Computed values

r2SCAN predicts that Li1 O4 Si1 Tm1 (space group Pnma, no. 62) has an electrons per atom (filled shells, Tm 5d) of 1.2, a band centre from the valence band top (filled shells, Tm 5d) of -2.81 eV, an electrons per atom (filled shells, Si 3p) of 0.9, a band centre from the valence band top (filled shells, Si 3p) of -3.68 eV, an electrons per atom (filled shells, O 2p) of 5.1 and a band centre from the valence band top (filled shells, O 2p) of -2.08 eV. r2SCAN gives Ba4 O9 Pt3 (space group P1, no. 1) an elastic constant (C11) of 205 GPa, an elastic constant (C12) of 67.3 GPa, an elastic constant (C13) of 73.7 GPa, an elastic constant (C22) of 154 GPa, an elastic constant (C23) of 64.8 GPa and an elastic constant (C33) of 148 GPa. r2SCAN predicts that Ag2 Mg4 Pd1 (space group R-3m, no. 166) has a reflectance (450 nm) of 62 %, a reflectance (550 nm) of 75 %, a reflectance (633 nm) of 83 % and a reflectance (650 nm) of 83 %. r2SCAN+rVV10 gives K2CdHBr5 (space group Cmc21) an energy above hull of 35 meV/atom, a cohesive energy of 2.71 eV/atom and a density of 3.89 g/cm³. r2SCAN+U gives Cs2 Cu1 F12 Fe3 (space group P-1, no. 2) an energy above hull of 0.0 meV/atom and a density of 4.21 g/cm³. r2SCAN gives Ba1 S3 V1 (space group Cc, no. 9) a nearest neighbours (V–S) of 2.14 Å and a nearest neighbours (Ba–S) of 3.23 Å. r2SCAN+U predicts that KCuPO4 (space group Pbca) has a quadrupole coupling size (Cu) of 57.5 MHz, a highest NQR line (Cu) of 29.3 MHz, a field gradient Vzz (P) of -3.72 ×10²¹ V/m² and a field gradient's asymmetry (P) of 0.75. HSE06 gives Co1 Fe1 Li1 O4 (space group Imma, no. 74) a calculated band gap of 2.94 eV. r2SCAN+rVV10 gives La8SnBi5 (space group I-4) an elastic constant (C16) of -0.2 GPa. r2SCAN gives Ba3Ag11 (space group Immm) an electrons per atom (filled shells, Ba 5p) of 6.0, a band centre from the Fermi level (filled shells, Ba 5p) of -13.89 eV, an electrons per atom (filled shells, Ag 4d) of 9.9 and a band centre from the Fermi level (filled shells, Ag 4d) of -4.74 eV. r2SCAN+rVV10 gives As3 La6 P2 S1 (space group C2/m, no. 12) a plasma frequency of 2.85 eV, a rms Fermi velocity of 6.50 ×10⁵ m/s, a resistivity times mean free path of 39.7 ×10⁻¹⁶ Ω m², a lowest plasma frequency of 2.73 eV, a highest plasma frequency of 2.93 eV and a resistivity times mean free path along best axis of 37.3 ×10⁻¹⁶ Ω m². r2SCAN gives Ag2 F8 Ge1 Sr1 (space group P2/m, no. 10) a bulk over shear modulus of 2.93, a longitudinal sound speed of 3.65 km/s, a transverse sound speed of 1.77 km/s, a mean sound speed of 1.99 km/s, a Debye temperature of 242 K and a minimum lattice thermal conductivity of 0.67 W/(m K). r2SCAN+rVV10 gives C8H9BCuF6N4 (space group P4/nbm, no. 125) a mean spins with what they induce (Cu) of 1 μB. r2SCAN predicts that Al1 Nb2 Rh5 (space group Pbam, no. 55) has a volume of 14.6 Å³ per atom. r2SCAN gives B1 Ir1 Mg1 (space group P-6m2, no. 187) a formation energy of -0.44 eV per atom. r2SCAN gives F4 Hg1 Pd1 (space group P21/c, no. 14) an electrons per atom (filled shells, Hg 5d) of 9.9, a band centre from the valence band top (filled shells, Hg 5d) of -5.05 eV, an electrons per atom (filled shells, Pd 4d) of 8.3, a band centre from the valence band top (filled shells, Pd 4d) of -1.69 eV, an electrons per atom (filled shells, F 2p) of 5.7 and a band centre from the valence band top (filled shells, F 2p) of -4.02 eV. r2SCAN predicts that Ge3 Ni1 Ti4 (space group I4/mcm, no. 140) has a calculated band gap of 0.00 eV. r2SCAN+U predicts that Cu1 O4 Pt1 Zn1 (space group Imma, no. 74) has a mean spins with what they induce (Cu) of 1 μB. r2SCAN gives Ca1 O12 S3 Sn1 (space group R3c, no. 161) a hole mass (in the ab plane) of 22 m_e and a hole mass (along c) of 6.4 m_e. r2SCAN predicts that Ag1 Ti2 (space group I4/mmm, no. 139) has a bulk modulus of 121 GPa. r2SCAN+rVV10 gives Ir1 S6 Ta2 (space group C2/m, no. 12) a volume of 19.2 Å³ per atom. r2SCAN predicts that ordered Ba0.75Sr0.25Ag (space group Pmm2, no. 25) has an electrons per atom (filled shells, Ba 5p) of 6.0, a band centre from the Fermi level (filled shells, Ba 5p) of -14.44 eV, an electrons per atom (filled shells, Ag 4d) of 9.9 and a band centre from the Fermi level (filled shells, Ag 4d) of -4.98 eV. r2SCAN gives CsGaHP3O10 (space group C2) a field gradient Vzz (Cs) of 8.43 ×10²¹ V/m², a field gradient's asymmetry (Cs) of 0.37, a quadrupole coupling size (Cs) of 0.699 MHz, a highest NQR line (Cs) of 0.148 MHz, a field gradient Vzz (Ga) of 2.55 ×10²¹ V/m² and a field gradient's asymmetry (Ga) of 0.08. r2SCAN gives Li1 N1 Sn1 Sr1 (space group I4mm, no. 107) a nearest neighbours (Li–N) of 1.93 Å, a nearest neighbours (Sn–N) of 2.07 Å and a nearest neighbours (Sr–N) of 2.69 Å. r2SCAN+rVV10 predicts that (NH4)2SrFe(CN)6 (space group P21/c, no. 14) has a hole mass (along b) of 8.1 m_e, a hole mass (at 5° from a) of 9.5 m_e and a hole mass (at 5° from the normal to the ab plane) of 47 m_e. r2SCAN gives Ba2 In2 O5 (space group P4/mmm, no. 123) a volume of 16.5 Å³ per atom. As measured, Ba2 In2 O5 (Ima2) has a volume of 16.97 Å³/atom (diffraction). r2SCAN predicts that S1 Sn1 Ti2 (space group R3m, no. 160) has a nearest neighbours (Ti–S) of 2.37 Å and a nearest neighbours (Ti–Sn) of 2.88 Å. r2SCAN predicts that Au1 Ca8 Pt2 (space group Cm, no. 8) has a states at the Fermi level per eV per atom of its element (Ca 3d) of 0.52, a states at the Fermi level per eV per atom of its element (Pt 5d) of 0.094 and a states at the Fermi level per eV per atom of its element (Au 5d) of 0.039. r2SCAN gives Co2CrAl (space group Fm-3m) an interband ε2 (3 eV) of 40 and an interband ε2 (5 eV) of 4.9. r2SCAN+rVV10 predicts that Bi2 Ce1 Cs2 S6 (space group C2/m, no. 12) has a hole mass (at 7° from a) of 0.77 m_e, a hole mass (along b) of 0.94 m_e and a hole mass (at 7° from the normal to the ab plane) of 4.4 m_e. r2SCAN predicts that Cu2 Ga3 Ti2 (space group Cmcm, no. 63) has a nearest neighbours (Cu–Cu) of 2.44 Å, a nearest neighbours (Cu–Ga) of 2.50 Å and a nearest neighbours (Ti–Ga) of 2.70 Å. r2SCAN+rVV10 gives Rb3 Sb2 Sc1 Te6 (space group C2/m, no. 12) a hole mass (along b) of 0.32 m_e and a hole mass (along a) of 0.37 m_e.